DFT (r2SCAN) run on LaSiO3 (P21/c) finished: average volume per atom = 15.1 Å^3/atom
DFT (r2SCAN) run on monoclinic Zr₂NaN₃ (C2/m, monoclinic) finished: G = 132 GPa, tensile modulus = 316 GPa
DFT (r2SCAN) run on D019 YAl3 (P63/mmc), (30-31) surface finished: work function φ = 3.81 eV
DFT (r2SCAN) run on Zn2Si3O8 (P4332) finished: E_f = -2.50 eV atom⁻¹
DFT (r2SCAN) run on rhombohedral Co₃NiGe₆Te₆ (R3̄, rhombohedral), (112̄0) face finished: work function φ = 4.71 eV
OFR2 run on CoRh2Zn (Fm-3m) finished: density ρ = 10.56 g/cc, Fermi-level density of states = 1.04 per eV per atom
DFT (r2SCAN) run on monoclinic CoFeB₈ (P2/m, monoclinic), (110) face finished: work function φ = 4.94 eV
DFT (r2SCAN) run on tetragonal W₄V (I4/m, tetragonal) finished: compression modulus = 296 GPa
DFT (r2SCAN) run on TiMnFe2Ni4Sb4 (P-42m), (101) surface finished: r2SCAN-calculated energy of nondissociative adsorption of NH₃ = -1.37 eV
DFT (r2SCAN) run on Be8Ge8P15N (P1), (110) surface (remark: may be polar) finished: surface energy γ = 1.16 J m-2
DFT (r2SCAN) run on Nb7MoN12 (Pm) finished: G = 183 GPa, tensile modulus = 461 GPa
DFT (PBEsol) run on cubic Ni₁₂WGe₃ (Im3̄m, cubic) finished: density ρ = 10.33 g/cc, signed distance to the hull of all other phases (positive above) = 20 meV per atom, Fermi-level density of states = 0.58 per eV per atom
r2SCAN+U run on triclinic Ba₃PdV₄P₈O₃₂ (P1, triclinic) finished: average volume per atom = 13.8 Å^3/atom
DFT (r2SCAN) run on tetragonal Cu₄KTeS₂ (P4/mmm, tetragonal) finished: magnetic moment per atom = 0.00 μB per atom
r2SCAN+rVV10 run on AlB2-type YB2 (P6/mmm) finished: E_f = -0.65 eV atom⁻¹
DFT (r2SCAN) run on orthorhombic Tm₂Te₃ (Fddd, orthorhombic), (100) face finished: surface energy γ = 0.40 J m-2
hybrid DFT (HSE06) run on NASICON-type NaTi₂As₃O₁₂ finished: calculated E_g = 4.33 eV
DFT (r2SCAN) run on monoclinic Sc₃CsO₅ (P2₁/m, monoclinic) finished: compression modulus = 81 GPa
DFT (r2SCAN) run on CaMg15Ge16AsN31 (P1) finished: compression modulus = 152 GPa
DFT (r2SCAN) run on Cs4Rb2MgV2PoO8 (P-3m1) finished: compression modulus = 25 GPa
DFT (r2SCAN) run on orthorhombic AlRh (Pnma, orthorhombic) finished: majority-minus-minority spin polarisation of the current = 0.00 %, smallest unscreened plasma frequency for any polarisation direction = 4.63 eV, maximum directional plasma frequency ω_p,max = 5.90 eV, resistivity scaling figure of merit ρ_0 × λ = 12.2 10⁻¹⁶ Ω m², resistivity–mean free path product along the most favorable axis = 9.4 10⁻¹⁶ Ω m², resistivity times electron mean free path along the axis where the product is largest = 14.9 10⁻¹⁶ Ω m²
the study of a defect (r2SCAN+rVV10, against HSE06's band edges) run on Ag2AuTaTe4 (P-42m), interstitial H finished: mid-gap defect formation energy in the most favourable chemical-potential limit = 1.51 eV
hybrid DFT (HSE06) run on rhombohedral Li₃NaCs₈Ge₁₂As₄ (R3, rhombohedral) finished: calculated lowest direct bandgap = 2.21 eV, calculated band gap including spin-orbit coupling = 2.18 eV, density ρ = 4.10 g/cc, signed distance to the hull of all other phases (positive above) = 39 meV per atom
r2SCAN+rVV10 run on monoclinic Ge (P2/m, monoclinic) finished: average volume per atom = 22.7 Å^3/atom; vs expt.: Ge (Fd-3m): volume 22.64 Å³/atom (298 K, diffraction)
DFT (r2SCAN) run on orthorhombic Zr₄ON₃ (Cmmm, orthorhombic) finished: G = 129 GPa, tensile modulus = 328 GPa
DFT (PBEsol) run on orthorhombic VTi₃LaN₅ (Pmmn, orthorhombic) finished: calculated E_g = 0.00 eV
DFT (r2SCAN) run on trigonal Ta₃Hf₅NaSb₄S₂₄ (P312, trigonal) finished: E_f = -1.16 eV atom⁻¹
DFT (PBEsol) run on SrLa2BeN3 (P4/mmm), (001) surface finished: surface energy γ = 0.87 J m-2
DFT (r2SCAN) run on BaCd2O3 (Immm) finished: density ρ = 7.08 g/cc, signed distance to the hull of all other phases (positive above) = 20 meV per atom, cohesive energy (E_coh) = 3.88 eV atom⁻¹
DFT (r2SCAN) run on trigonal Sc₆Cs₂S₉ (P3̄1m, trigonal) finished: compression modulus = 51 GPa
r2SCAN+rVV10 run on orthorhombic Cs₂Te₂ (Cmmm, orthorhombic) finished: density ρ = 4.89 g/cc, signed distance to the hull of all other phases (positive above) = 26 meV per atom, cohesive energy (E_coh) = 2.72 eV atom⁻¹
r2SCAN+U run on monoclinic Mn₄Co₃O₁₄ (Cc, monoclinic) finished: E_f = -1.36 eV atom⁻¹